First-principles data

| Formula | Symmetry | Case | Theory | Remark | Result | experimental value |
|---|---|---|---|---|---|---|
| ordered Ga0.2Al0.8N | I-4, #82 | at 5 GPa | PET-MAD-S 1.6 (machine-learned potential) | - | mean phonon thermal conductivity κph at a temperature of 300 K 108.1 W/(m K); in-plane (⊥ c) lattice thermal conductivity at 300 K 112.1 W/(m K); κL along the c axis at 300 K 100.1 W/(m K); mean phonon thermal conductivity κph at 300 K, excluding phonon-isotope scattering 112.5 W/(m K) | - |
| ordered AlAs0.2Sb0.8 | I-4m2, #119 | - | PET-MAD-S 1.6 (machine-learned potential) | - | volume per atom 28 A^3/atom | - |
| MnNb | Pm-3m | - | GGA-PBEsol | - | density of states within about 0.2 eV of the Fermi energy 0.355 states/eV per atom; mean carrier speed at the Fermi energy 6.052 10⁵ m/s; Hill-averaged shear modulus GH 96.13 GPa; isotropic Young's modulus in the Voigt–Reuss–Hill (VRH) scheme 254.5 GPa; c11 459.8 GPa; c12 130.9 GPa | - |
| Zr4Nb4Sn3Ge | Amm2 | - | GGA-PBEsol | - | calculated band gap 0.0 eV | - |
| Au-Ag-In-Sn compound Au2AgIn2Sn | P-4m2, #115 | - | DFT-LDA | doubtful: it includes the strain energy of another functional's geometry | enthalpy of formation -0.1 eV/atom | - |
| Rb2PdF3Cl | Amm2, #38 | - | PET-MAD-S 1.6+D3(BJ) (machine-learned potential) | - | enthalpy of formation -2.2 eV/atom | - |
| CuAl3As2Se2 | P-4m2, #115 | - | GGA-PBEsol | doubtful | ε(0) 11 | - |
| magnesium titanium oxide Mg6TiO8 | Fm-3m, #225 | +1.5% uniaxial strain along [001] | HSE06+BSE | - | Eb (lowest direct exciton) 1.877 eV; energy of the first bright exciton 3.832 eV; BSE refractive index at 589 nm 1.901 | - |
| ordered In0.25Ga0.75As | Pm, #6 | - | HSE06 hybrid DFT | - | calculated lowest direct bandgap 0.762 eV | In0.25Ga0.75As (alloy, F-43m): band gap 1.18 eV (film, strained on GaAs, optical measurement) |
| CsNaCrCl6 | P312 | - | HSE06 hybrid DFT | - | enthalpy of formation -1.4 eV/atom | - |
| HgCd4Se5 | I-4 | - | HSE06 hybrid DFT | - | calculated lowest direct bandgap 1.127 eV | - |
| zinc tungstate (ZnWO4) | C2/c, #15 | - | r2SCAN+rVV10 | without LO-TO splitting | highest-frequency Γ mode without LO–TO splitting 914 cm⁻¹ | ZnWO4 (P2/c): highest zone-centre phonon 906 cm⁻¹ (Raman spectroscopy) |